* CaF2-type platinum dialuminide: PBE formation energy from the elements -0.9 eV/atom; vs experiment: formation enthalpy = -252 kJ/mol (quoted from the de Boer and Pretorius compilations)
* ordered Mg₂Hf₀.₅Ti₀.₅O₄ (space group P222₁, orthorhombic): AM05 (remark: doubtful: it includes the strain energy of another functional's geometry) formation energy from the elements -3.0 eV/atom
* RuNbO₄ (space group Cmmm, orthorhombic): LAK (remark: doubtful: it includes the strain energy of another functional's geometry) formation energy from the elements -2.2 eV/atom
* niobium dioxide (space group I4₁/amd, tetragonal): AM05 (remark: doubtful: it includes the strain energy of another functional's geometry) formation energy from the elements -2.5 eV/atom; vs experiment: NbO2 (I): formation enthalpy = -794.96 kJ/mol (single crystal, 298.15 K, oxygen bomb calorimetry)
* Ge2SnSiN4 (space group I-4): PBE (remark: doubtful: it includes the strain energy of another functional's geometry) formation energy from the elements 0.2 eV/atom
* CsKMnF4 (space group P4/mmm): PBE+U formation energy from the elements -3.0 eV/atom
* PrZn₅ (space group P6/mmm, hexagonal): PBE formation energy from the elements -0.3 eV/atom
* Ni₂OSI₂ (space group Pmm2, orthorhombic): revTPSS (remark: doubtful: it includes the strain energy of another functional's geometry) formation energy from the elements -0.2 eV/atom
* K₃BiCl₆ (space group Fm-3m, cubic): r2SCAN formation energy from the elements -1.7 eV/atom
* PbSi₅Ge₆ (space group C2, monoclinic): PBEsol formation energy from the elements 0.1 eV/atom
* TaV₂RuCN₃ (space group P3m1, trigonal): PBE formation energy from the elements -0.4 eV/atom
* Ti4Si3Ge (space group P2/m): r2SCAN formation energy from the elements -0.5 eV/atom
* ordered Hf₀.₅Zr₀.₅O₂ (space group I4₁/a, tetragonal): PBEsol formation energy from the elements -3.6 eV/atom
* VSnS4 (space group Cmmm): AM05 formation energy from the elements -0.4 eV/atom
* TlLi₃H₈N₄ (space group I-4, tetragonal): LDA (remark: doubtful: it includes the strain energy of another functional's geometry) formation energy from the elements -0.5 eV/atom
* Mg₂LuTaO₆ (space group P4/mmm, tetragonal): PBEsol formation energy from the elements -2.4 eV/atom